| compound | symmetry | case | theory | remark | result | experiment |
|---|---|---|---|---|---|---|
| trigonal In2LaN3 | P-3m1 | - | PET-OMat-S (machine-learned potential) | - | elastic constant C44 52.92 GPa | - |
| w-BN | P63mc | - | PBEsol | - | elastic constant C33 1053 GPa; elastic constant C44 334.2 GPa; Poisson's ratio from the Hill-averaged bulk and shear moduli 0.121; empirical Vickers hardness estimate 59.02 GPa; aggregate compressional wave velocity VP 16.09 km s⁻¹; polycrystalline transverse sound velocity 10.56 km s⁻¹ | Knoop hardness 3400 kgf/mm², or 33.34 GPa (wurtzite), longitudinal speed of sound 16000 m/s (wurtzite, orientational average, inelastic X-ray scattering), transverse speed of sound 11450 m/s (wurtzite, orientational average, inelastic X-ray scattering); BN (cubic, F-43m): Poisson's ratio 0.12 (polycrystal, 298 K) |
| monoclinic Al2As5Ga4P | Cm | ε_biax = +3% in the (100) plane | PBEsol | - | first-shell Al bond distance (max.) 2.503 angstrom; strain along the (100) plane normal -1.390 % | - |
| monoclinic Li2O3S | Cc | - | LDA | - | volume per atom 10.0 Å³ per atom | - |
| HgZnSSe | P3m1 | - | r2SCAN | without LO-TO splitting | ω_max(Γ) 296 cm⁻¹ | - |
| Pb2Si6C7Ge | P3m1 | -2.4% biaxial strain in the (0001) plane | rev-vdW-DF2 | - | volume per atom 13.2 Å³ per atom | - |
| cubic Al16Gd6Ir7 | Fm-3m | - | PBE+U | - | largest on-site spin moment 6.950 μB | - |
| monoclinic Ga3SSe2 | Cm | - | LDA | doubtful: it includes the strain energy of another functional's geometry | ΔHf -0.60 eV/atom | - |
| PbCaTiSnO6 | F-43m | on the lattice of PbCaHfSnO6 | HSE06 | - | computed Eg 4.23 eV | - |
| trigonal SSeZn2 | P3m1 | - | HSE06@PBE | - | computed Eg 2.39 eV | - |
| orthorhombic Al3Ir | Pmm2 | - | PBE | - | volume per atom 14.6 Å³ per atom | - |
| trigonal S | P3221 | under an applied pressure of 3 GPa | SCAN | - | conduction-band effective mass 0.94 m₀ | - |
| rhombohedral BaO2Sr | R-3m | ε_biax = -4.5% in the (0001) plane | PBE | - | volume per atom 18.6 Å³ per atom | - |
| monoclinic O5PV | C2/m | shear strain of +4.5% between the [010] and [100] directions | WC | doubtful | conduction-band effective mass 3.67 m₀ | - |
| tetragonal CrNbO4 | I41md | - | PBE | - | volumetric mass density 5.229 g cm⁻³; ⟨dNN⟩ 1.946 angstrom; a-axis length 6.643 angstrom; cell length c 6.013 angstrom; avg. NN distance at the Cr site (6 neighbors) 2.000 angstrom | - |
| Sc2GaAlO6 | R3 | - | PBE | - | volumetric mass density 4.462 g cm⁻³; ⟨dNN⟩ 1.952 angstrom; a-axis length 5.163 angstrom; cell length c 13.67 angstrom; avg. NN distance at the Sc site (6 neighbors) 2.131 angstrom | - |
| rhombohedral Hf3N5Ti2 | R-3m | ε_biax = -1.5% in the (0001) plane | PBEsol | - | DOS near EF (about ±0.2 eV) 0.332 states/eV per atom; strain-induced change in total energy 7.982 meV atom⁻¹; average in-plane normal stress (+ tensile, − compressive) -7.947 GPa | - |
| orthorhombic GeMoSi7W3 | Amm2 | - | PBEsol | - | DOS near EF (about ±0.4 eV) 0.141 states/eV per atom | - |
| cadmoselite (CdSe) | - | - | HSE06@PBE | - | computed direct gap Eg,dir 1.450 eV | band gap 1.74 eV (α, 298 K) |
| zinc-blende AlP | F-43m | - | PET-OMAD-S (machine-learned potential) | without LO-TO splitting | ω_max(Γ) 432 cm⁻¹ | zone-centre TO phonon 439 cm⁻¹ (sphalerite, 298 K) |
| cubic GaN2Sc | Fd-3m | - | revPBE | - | computed Eg 1.40 eV | - |
| orthorhombic GeN2Zn | - | - | PBEsol | - | volumetric mass density 6.085 g cm⁻³; ⟨dNN⟩ 1.899 angstrom; a-axis length 5.447 angstrom; unit-cell edge length b 6.412 angstrom; cell length c 5.189 angstrom; avg. NN distance at the Ge site (4 neighbors) 1.865 angstrom | a = 5.467, b = 6.446, c = 5.191 Å (powder XRD, on the paper's own axes) |
| tetragonal Fe3Ni2 | P4/mmm | ε_biax = +1.5% in the (100) plane | PBE | - | volume per atom 11.7 Å³ per atom | - |
| monoclinic Se | C2/m | - | LDA | doubtful | DOS near EF (about ±0.2 eV) 0.385 states/eV per atom | - |